Calculated properties

Al2CO (R3m) / PBE / calculated band gap 0.00 eV
Cd3SSe2 (Imm2), (010) surface, 12.7 Å film / HSE06@PBE / calculated band gap 2.05 eV
CdI2-type NiO2, freestanding sheet, 2 ML / PBE+D3(BJ) / calculated band gap 1.00 eV
GeF2 (P4_12_12) / HSE06 / calculated band gap 5.16 eV
CaI2 (Pnnm), (001)-oriented surface, 13.7 Å thick layer / MS2 / calculated band gap 4.21 eV [experimental value: bulk CaI2 (P-3m1): band gap = 6.0 eV]
InGa2P2As (Cm), (010)-oriented surface, 4.0 Å thick layer / HSE06@PBE / calculated band gap 2.48 eV
Hf3Ge2 (P4/mbm), (100)-oriented surface, 3.5 Å thick layer / r2SCAN / calculated band gap 0.00 eV [experimental value: bulk Hf3Ge2 (P4/mbm): band gap = 0 eV (metallic, no gap)]
TiSi, slab model of the (010) surface, thickness of about 8 Å, with substitution of the outermost Ti by Hf / PW91 / calculated band gap 0.00 eV
YInN2 (P4/mmm), (110)-oriented surface, 4.8 Å thick layer / PBEsol / calculated band gap 0.00 eV
YPtBi (F-43m), (110) surface, 11.9 Å film / HSE06 (remark: doubtful: the step to a band edge, which was taken from another method's bands, may not hold here) / calculated band gap 0.16 eV
InS (C2/m), freestanding sheet, 1-layer / HSE06@PBE / calculated band gap 2.74 eV [experimental value: bulk InS (Pnnm): band gap = 1.9 eV (single crystal, 300 K, optical measurements)]
tetragonal PbTiO3 (P4mm) / r2SCANh / calculated band gap 2.78 eV
GeSb2Te4 (R-3m), (10-11) surface, 11.3 Å film / r2SCAN / calculated band gap 0.00 eV
SnPtS4 (P2/m), freestanding sheet, 2 ML / PBEsol / calculated band gap 1.19 eV
Al3BP4, sheet / PBEsol / calculated band gap 1.40 eV
MgO, (110)-oriented surface, 6.0 Å thick layer / PBE0@PBE / calculated band gap 4.26 eV [experimental value: bulk MgO (Fm-3m): band gap = 7.8 eV (direct)]
SrMn2P2 (P-3m1) / r2SCAN / calculated band gap 0.00 eV
NaFeAs (P4/nmm), (100)-oriented surface, 5.8 Å thick layer / PBEsol (remark: doubtful) / calculated band gap 0.00 eV
rock-salt ScSb (Fm-3m), (001) surface, 17.7 Å film / RPBE / calculated band gap 0.00 eV
PtNi3 (C2/c), (001)-oriented surface, 3.7 Å thick layer / PBE / calculated band gap 0.00 eV
ordered Cd0.5Zn0.5Te (I-42d), (110)-oriented surface, 4.5 Å thick layer / PW91 / calculated band gap 2.16 eV
YSc3InN5 (I4mm), (110) surface, 4.6 Å film / HSE06+D3(BJ) / calculated band gap 1.86 eV
CrMnB8 (C2/m), (100)-oriented surface, 10.8 Å thick layer / r2SCAN+rVV10 / calculated band gap 0.00 eV
white tin (Sn), (110)-oriented surface, 4.2 Å thick layer / WC / calculated band gap 0.00 eV [experimental value: bulk Sn (I41/amd): band gap = 0 eV (a metal, no gap)]
In5GaSe6, freestanding sheet / PBEsol / calculated band gap 1.66 eV
α-NaFeO2-type KBiS2, (11-20)-oriented surface, 6.1 Å thick layer / LDA / calculated band gap 0.77 eV [experimental value: bulk KBiS2 (R-3m): band gap = 1.55 eV (powder, diffuse reflectance)]
CdZnSe2 (R3m), (11-20) surface, 6.2 Å film / HSE06@PBE / calculated band gap 2.50 eV [experimental value: bulk CdZnSe2 (alloy, F-43m): band gap = 2.1 eV (experimental value quoted from Adachi's 2009 compilation)]
CaAl2Si2 (P-3m1), (11-20)-oriented surface, 8.3 Å thick layer / PBE / calculated band gap 0.39 eV [experimental value: bulk CaAl2Si2 (CaAl2Si2 type, P-3m1): band gap = 0 eV (a metal, no gap)]
InGaAl4P6 (C222) / GW (G0W0 from PBE) / calculated band gap 2.21 eV
InGaNAs (P3m1), (11-20) surface, 7.4 Å film / PBE / calculated band gap 0.31 eV
YSb, slab model of the (001) surface, thickness of about 12 Å, with substitution of the outermost Y by Sc / PBEsol / calculated band gap 0.00 eV
orthorhombic NaTaO3 (Pnma), (001) surface, 8.2 Å film / HSE06 / calculated band gap 3.82 eV [experimental value: bulk NaTaO3 (orthorhombic perovskite, Pnma): band gap = 4.0 eV]